DFT results

| Compound | Symmetry | measured | Theory | G [GPa] | Young's modulus E [GPa] |
|---|---|---|---|---|---|
| HfTaWB₂ | P4/mbm, tetragonal | - | PBEsol | 191 | 463 |
| K₃Bi₃Ti₄V₂O₁₈ | Pm, monoclinic | - | r²SCAN | 42 | 105 |
| LiBeSiAsSe2 | C2221 | - | r²SCAN | 30 | 75 |
| HfNb | Pm3̄m, cubic | - | r²SCAN | 28 | 77 |
| PbZr₄S₇ | R3̄m, rhombohedral | - | r2SCAN+rVV10 | 18 | 49 |
| Ni₁₀Ge₂SbO₁₆ | R3̄m, rhombohedral | - | r²SCAN | 72 | 192 |
| rhombohedral P | - | P (white, I-43m): shear modulus = 1.77 GPa, Young's modulus = 4.61 GPa | r2SCAN+D4 | 73 | 161 |
| BeSiO₃ | C222, orthorhombic | - | r²SCAN | 92 | 226 |
| CrTaO4 | P2/c | CrTaO4 (alloy, P42/mnm): shear modulus = 107 GPa, Young's modulus = 268 GPa | r2SCAN+U | 101 | 262 |
| Hf4C2NCl2 | P-3m1 | - | r2SCAN+D4 | 44 | 112 |
| Mg₂SnGeP₄ | I4̄, tetragonal | - | r²SCAN | 32 | 83 |
| LiCu₂Si | Fm3̄m, cubic | - | r²SCAN | 64 | 162 |
| MoHS | R3m, rhombohedral | - | r²SCAN | 24 | 62 |
| Ag₂GeCl₆ | P3̄1m, trigonal | - | r2SCAN+rVV10 | 9 | 25 |
| CuCo₄InSe₈ | F4̄3m, cubic | - | r²SCAN | 44 | 113 |
| BeGa₂SnN₄ | I4̄2m, tetragonal | - | r2SCAN+rVV10 | 107 | 269 |
| Ba₂YbSc₂S₆ | C2/c, monoclinic | - | r²SCAN | 29 | 74 |
| Fe₅O₈ | P4₃2₁2, tetragonal | - | r2SCAN+U | 56 | 149 |
| LiSc2HfO2N2 | Pmmm | - | r²SCAN | 157 | 378 |
| MnGeO4 | P2/c | - | r²SCAN | 151 | 376 |
| SrCu2Si | R-3m | - | r²SCAN | 37 | 95 |
| MgZn₂BeTe₄ | I4̄, tetragonal | - | r²SCAN | 24 | 61 |
| Ba9Mn7O20 | C2/c | - | r²SCAN | 49 | 126 |
| Ca₅MgZn₈O₂N₈ | P6₃mc, hexagonal | - | r²SCAN | 86 | 213 |
| FeGa2Al | P42/mnm | - | r²SCAN | 75 | 180 |
| ZnAl2TiN4 | Pc | - | r²SCAN | 91 | 236 |
| Sc₃HfAs₄ | Pm3̄m, cubic | - | r²SCAN | 70 | 172 |
| Li₂Sr₅Ca₁₀Si₄S₁₈ | P3m1, trigonal | - | r2SCAN+rVV10 | 39 | 97 |
| LiNiCr(PO₄)₂ | Cm, monoclinic | - | r2SCAN+U | 79 | 196 |
| Ba2Sn3Ge3 | P-6m2 | - | r²SCAN | 15 | 38 |
| MnNiAs | P4/nmm | - | r²SCAN | 43 | 113 |
| Ba₃LaAlSiO₈ | Pc, monoclinic | - | r²SCAN | 46 | 114 |